Computed values

titanium pyroarsenate [#5] by HSE06 → average volume per atom 12.7 Å3/atom; vs observed: TiAs2O7 (C2/c): volume = 12.46 Å³/atom (298 K, diffraction)